{"formula": "Au2PbSnO4", "sg": "P-3m1", "xc": "MACE-MPA-0 (machine-learned potential)", "elastic stiffness constant C44 [GPa]": 17.09}
{"formula": "Nb₂O₅", "sg": "Pbam, orthorhombic", "case": "(001) plane strained biaxially by +0.75%", "expt.": "unstrained Nb2O5 (C2/c): volume = 11.91 Å³/atom (diffraction)", "xc": "DFT (PBE)", "average volume per atom [Å³/atom]": 18.2}
{"formula": "Bi₂TiMoO₈", "sg": "C2, monoclinic", "xc": "HSE06 hybrid DFT", "computed minimum direct band gap [eV]": 2.885}
{"formula": "ZrN", "sg": "P6₃/mmc, hexagonal", "case": "(0001) plane strained biaxially by -1.5%", "xc": "DFT-LDA", "near-Fermi-level density of states (DOS, window half-width ≈ 0.2 eV) [states/eV per atom]": 0.287}
{"formula": "Mg₁₄AlSb", "sg": "P6̄m2, hexagonal", "case": "(101̄0) plane strained biaxially by -3.6%", "xc": "BLYP", "remark": "doubtful", "elastic strain energy [meV per atom]": 11.99}
{"formula": "BiSb₃Se₂Te₄", "case": "freestanding sheet, +0.5% uniaxial strain along the shortest lattice vector", "xc": "DFT (PBEsol)", "computed band gap [eV]": 0.62}
{"formula": "wurtzite GaAs", "expt.": "GaAs (F-43m): band gap = 1.35 eV (direct)", "xc": "GW (G0W0 from PBE)", "computed minimum direct band gap [eV]": 1.272}
{"formula": "Co₂Ni₂Al₃", "sg": "R3̄m, rhombohedral", "xc": "r2SCAN meta-GGA", "near-Fermi-level density of states (DOS, window half-width ≈ 0.2 eV) [states/eV per atom]": 0.771, "near-EF spin polarization [%]": -53.12, "highest spin moment of any atom [μ_B]": 1.630}